First-principles data

In the lab, ZnGeP2 (I-42d) shows a bulk modulus of 79 GPa (energy-dispersive x-ray diffraction in a diamond anvil cell). With BLYP, under hydrostatic pressure, we obtain for chalcopyrite ZnGeP2 (I-42d) a bulk modulus of 62 GPa.
In the lab, GdPt (Pnma) shows a volume of 22.25 Å³/atom (diffraction). With rev-vdW-DF2, we obtain for GdPt (Pnma) a volume of 22.4 Å³ per atom.
As measured, LiFePO4 (Pnma) has a volume of 10.41 Å³/atom (293 K, diffraction). Calculations on LiFePO4 (Pnma) with RPBE yield a volume of 11.1 Å³ per atom.
Experimentally, WOCl4 (I4) has a formation enthalpy of -671.1 kJ/mol (298.15 K). With optB88-vdW, we obtain for WOCl4 (I4) a formation energy of -1.45 eV per atom.
Measurements on LaNi12B6 (Cmc21) find a = 9.598, b = 7.414, c = 11.075 Å (diffraction, on the paper's own axes). Calculations on LaNi12B6 (Cmc21) with DFT-PBEsol yield a lattice constant a of 9.503 Å, a lattice constant b of 7.324 Å and a lattice constant c of 10.952 Å.
With RPBE, we obtain for CoF2 (P4_2/mnm) (remark: in its own antiferromagnetic order) a net magnetic moment of 0.00 μB per atom.
Experimentally, RhPb (P6/mmm) has a volume of 20.61 Å³/atom (diffraction). With DFT-PBE, we obtain for RhPb (P6/mmm) a volume of 21.6 Å³ per atom.
Experiment gives YNi2B2C (I4/mmm) a C11 of 284 GPa (300 K, time of flight), a C12 of 145 GPa (single crystal, 300 K, ultrasonic time of flight) and a C13 of 125 GPa (300 K, ultrasound). Calculations on YNi2B2C (I4/mmm) with MS2 yield an isotropic shear modulus of 84.6 GPa, an isotropic Young's modulus of 221 GPa, an isotropic Poisson's ratio of 0.308, an elastic constant C11 of 298 GPa, an elastic constant C12 of 156 GPa and an elastic constant C13 of 131 GPa.
With r²SCAN+D3, we obtain for MnSiO3 (P2_1/c) (remark: D3 may have made this false) a spin moment of Mn of 4.17 μB.
Calculations on L12 CoPt3 with DFT (LDA) yield a formation energy of -0.04 eV per atom.
When Mn2SiO4 (Pnma) is measured, the ordered moment is 5 μB (orthorhombic, for Mn, 4.2 K). Calculations on Mn2SiO4 olivine with r²SCAN+rVV10 yield a spin moment of Mn of 4.20 μB.
Calculations on delafossite CuGaO2 (R-3m) with HSEsol yield a highest phonon at Γ with LO-TO splitting of 785 cm⁻¹.
As measured, Na2MnGe2Se6 (I4/mcm) has a = 7.772, c = 19.077 Å (153 K, diffraction). Calculations on Na2MnGe2Se6 (I4/mcm) with DFT-r2SCAN yield a lattice constant a of 7.871 Å and a lattice constant c of 19.107 Å.
With optB86b-vdW, we obtain for scacchite (MnCl2) a spin moment of Mn of 4.33 μB.
With rVV10, we obtain for L21 Pd2TiIn a spin moment of Ti of 0.00 μB.
When Ba2CoWO6 (Fm-3m) is measured, the ordered moment is 2 μB (for Co, at 2 K, by neutron diffraction, on a powder). Calculations on Ba2CoWO6 (Fm-3m) with revPBE+D3 yield a spin moment of Co of 2.51 μB.
Calculations on Cu3CdTi4O12 (Im-3) with DFT-r2SCAN yield a cohesive energy of 5.61 eV per atom.
Experiment gives RhAl (Pm-3m) a formation enthalpy of -212.7 kJ/mol (powder, direct synthesis calorimetry). With revTPSS, we obtain for B2 RhAl (Pm-3m) a formation energy of -1.08 eV per atom.
Experimentally, CaZnOS (P63mc) has a band gap of 4.27 eV (powder, diffuse reflectance). With RPBE, we obtain for CaZnOS (P6_3mc) a calculated least direct gap of 2.69 eV.
In the lab, GaAs (F-43m) shows a band gap of 1.42 eV (zincblende, 297 K, earlier measurement quoted from literature). Calculations on zinc blende GaAs (on the r2SCAN structure) with QSGW yield a calculated band gap of 1.74 eV.
In the lab, Na2In2SiS6 (Cc) shows a band gap of 3.27 eV (monoclinic). Calculations on Na2In2SiS6 (Cc) (on the r2SCAN structure) with HSE06 with spin-orbit coupling yield a calculated least direct gap of 3.46 eV.
Experiment gives LiF (Fm-3m) a formation enthalpy of -616.9 kJ/mol, or -3.197 eV/atom (298 K, NIST-JANAF thermochemical tables). Calculations on LiF (Fm-3m) with SCAN yield a formation energy of -3.21 eV per atom.
Experimentally, BaTiO3 (P4mm) has a band gap of 3.2 eV (tetragonal, approximate). With DD-RSH-CAM with spin-orbit coupling, we obtain for tetragonal BaTiO3 (P4mm) (on the r2SCAN structure) a calculated band gap of 4.28 eV.
Experiment gives Cu (Fm-3m) a longitudinal speed of sound of 5010 m/s (298 K, rolled), a transverse speed of sound of 2.26 km/s (293 K, isotropic solid) and a Debye temperature of 315 K (fcc, 298 K). With PBE+D3, we obtain for fcc Cu a longitudinal speed of sound of 5.19 km/s, a transverse speed of sound of 2.59 km/s and a Debye temperature of 378 K.